Computed values

At the PET-OMat-S (machine-learned potential) level, Zr substituting for Hf in ScHfP2 (space group I41/amd) (1 in 8) shows a substitution energy of -0.20 eV.
At the DFT (PBEsol) level, NiCuF₆ (space group R3̄, #148) shows an elastic constant C13 of 43.55 GPa, an elastic constant C33 of 125.6 GPa, an elastic constant C44 of 45.52 GPa, a largest spin moment on one atom of 0.767 μB, a Poisson's ratio (Hill average) of 0.203 and a longitudinal speed of sound in a polycrystal of 4.533 km/s.
At the HSE06 hybrid DFT level, the point defect Zn_In in KInO₂ (space group R3̄m, #166) (1/7 substitution) shows a computed widest gap near the Fermi level of 3.186 eV, a computed gap between filled and empty levels of 0.000 eV, a net spin moment of the cell of 1 μB and a largest spin moment on one atom of 0.156 μB.
According to vdW-DF, the point defect P_Se (site 2 of 2) in Zn₈S₃Se₂Te₃ (space group Pm, #6) (1/4 substitution) (remark: doubtful: it includes the strain energy of another functional's geometry) has a substitution energy of 1.53 eV.
According to r2SCAN meta-GGA, Cu substituting for Pt in Ca3PtZn3 (space group P-1) (1 in 4) has a density of states within about 0.4 eV of the Fermi level of 0.580 states/eV per atom.
According to r2SCAN meta-GGA, Pd2AuBi4 (space group R-3m) has a density of states within about 0.4 eV of the Fermi level of 0.399 states/eV per atom.
At the PBEsol+DMFT level, CrPd14Te (space group P4/mmm) shows a largest lasting moment of a d shell in the paramagnet of 4.406 μB and a largest instantaneous moment of a d shell of 4.481 μB.
At the optPBE-vdW level, CdAtCl (space group C2, #5) (remark: doubtful: it includes the strain energy of another functional's geometry) shows an energy of mixing from CdAt2 and CdCl2 in the I-42d structure of 8.695 meV/atom.
According to DFT (PBEsol), the point defect V_La⁰ in double perovskite La₂CoPtO₆ (vs. pure elements, 40 atoms/cell) has a formation energy of 8.70 eV.
According to HISS, the point defect Na_Cu (site 2 of 2) in famatinite-type Cu₃AsSe₄ (1/15 substitution) has a density of states within about 0.4 eV of the Fermi level of 0.005 states/eV per atom.
According to DFT (PBEsol), a neutral O vacancy (site 4 of 5) in Lu2AlNbO7 (space group Cm) (33-atom cell) (remark: doubtful) has a computed widest gap near the Fermi level of 2.085 eV.
According to WC, Hf₄GaSi (space group I422, #97) (remark: doubtful: it includes the strain energy of another functional's geometry) has a formation energy of -0.59 eV/atom.
At the r2SCAN meta-GGA level, a (001)-oriented surface of BaIr₄In₆ (space group I4̄2m, #121) (9.9 Å thick) shows a surface energy of 1.23 J/m2.
According to DFT (PBEsol), the point defect Bi_Hg (site 1 of 2) in CdHg₃Te₄ (space group Amm2, #38) (1/12 substitution) has a substitution energy of 1.14 eV.
According to HSE06 hybrid DFT, the point defect Sr_Gd in pyrochlore gadolinium stannate (1/8 substitution) has a computed widest gap near the Fermi level of 4.204 eV, a computed gap between filled and empty levels of 0.000 eV, a net spin moment of the cell of 48 μB and a largest spin moment on one atom of 6.847 μB. In the lab, undoped Gd2Sn2O7 (Fd-3m) shows a band gap of 4.9 eV (experimental value quoted from Pei et al.).
At the optB88-vdW level, HfCu₂ (space group P6/mmm, #191) shows a density of states within about 0.4 eV of the Fermi level of 0.543 states/eV per atom.